B2 AlNi (No. 221)
functional: DFT-PBEsol
average volume per atom: 11.7 Å³ per atom
lab value: volume 11.96 Å³/atom (diffraction)

rhombohedral AgHTa₂O₆ (No. 146)
functional: DFT-PBE
average volume per atom: 12.9 Å³ per atom

monoclinic HgCd₅Se₃Te₃ (No. 8), uniaxial strain ε = +1% along [100]
functional: DFT-PBEsol
average volume per atom: 31.4 Å³ per atom

tetragonal AlSb (No. 123)
functional: DFT-PBEsol
average volume per atom: 22.1 Å³ per atom
lab value: AlSb (F-43m): volume 28.86 Å³/atom (diffraction)

hexagonal CoSe (No. 194), under an applied pressure of 2 GPa
functional: DFT-PBE
average volume per atom: 14.4 Å³ per atom
lab value: CoSe (P63/mmc) at ambient pressure: volume 15.12 Å³/atom (diffraction)

tetragonal Nb₂O₅ (No. 139)
functional: r2SCAN+rVV10
average volume per atom: 18.8 Å³ per atom
lab value: Nb2O5 (C2/c): volume 11.91 Å³/atom (diffraction)

monoclinic AlIn₅P₆ (No. 8)
functional: BLYP
average volume per atom: 27.3 Å³ per atom

hexagonal ZnTe (No. 194)
functional: DFT (LDA)
average volume per atom: 22.5 Å³ per atom
lab value: ZnTe (F-43m): volume 28.22 Å³/atom (diffraction)

orthorhombic NbTiZr₂C₂Si₂ (No. 25), +1.6% equibiaxial strain in (010)
functional: DFT (r2SCAN)
average volume per atom: 15.8 Å³ per atom

layered CoLiO₂, -0.5% equibiaxial strain in (11-20)
functional: BLYP
average volume per atom: 8.5 Å³ per atom
lab value: unstrained CoLiO2 (R-3m): volume 8.06 Å³/atom (diffraction)

hexagonal Co₃ScB₂ (No. 191)
functional: PET-MAD-S 1.6 (machine-learned potential)
average volume per atom: 10.0 Å³ per atom
lab value: volume 10.23 Å³/atom (diffraction)

tetragonal GeO₂, relaxed from the Pnnm structure
functional: SCAN
average volume per atom: 9.3 Å³ per atom
lab value: volume 9.23 Å³/atom (diffraction)

monoclinic ZnGeN₂ (No. 14)
functional: DFT-PBEsol
average volume per atom: 11.9 Å³ per atom
lab value: ZnGeN2 (Pna21): volume 11.40 Å³/atom (diffraction)

monoclinic CoMgO₂ (No. 8), -0.5% equibiaxial strain in (100)
functional: DFT-PBE
average volume per atom: 11.9 Å³ per atom

rhombohedral PtRbCsCl₃Br₃ (No. 160)
functional: DFT-PBEsol
average volume per atom: 30.3 Å³ per atom

orthorhombic SiO₂ (No. 33), uniaxial strain ε = -0.75% along [001]
functional: Tersoff (force field)
average volume per atom: 15.7 Å³ per atom
lab value: unstrained SiO2 (P3221): volume 12.58 Å³/atom (298 K, diffraction)

K4SnO4 (P-1), -1% biaxial strain in the (001) plane
functional: DFT-PBEsol
average volume per atom: 19.7 Å³ per atom
lab value: unstrained K4SnO4 (P-1): volume 19.83 Å³/atom (diffraction)

orthorhombic ZrSi₂O₆ (No. 21)
functional: SevenNet-0 (machine-learned potential)
average volume per atom: 17.7 Å³ per atom

monoclinic ZnMg₂CdS₃Se (No. 8), -2.4% equibiaxial strain in (001)
functional: DFT-PBEsol
average volume per atom: 22.6 Å³ per atom

hexagonal TlMo₃Te₃ (No. 176), -1.5% equibiaxial strain in (10-10)
functional: DFT-PBEsol
average volume per atom: 24.7 Å³ per atom
lab value: unstrained TlMo3Te3 (P63/m): volume 25.20 Å³/atom (diffraction)

rhombohedral Ru₂BiScO₆ (No. 146)
functional: DFT-PBE
average volume per atom: 12.2 Å³ per atom

AgInSTe (I212121)
functional: PET-MAD-S 1.6 (machine-learned potential)
average volume per atom: 28.8 Å³ per atom

orthorhombic Sb₄Se₃S₃ (No. 31), -2.4% equibiaxial strain in (010)
functional: PET-MAD-S 1.6+D3(BJ) (machine-learned potential)
average volume per atom: 25.8 Å³ per atom

monoclinic GaScYN₃ (No. 8), -1% equibiaxial strain in (001)
functional: DFT-PBEsol
average volume per atom: 11.7 Å³ per atom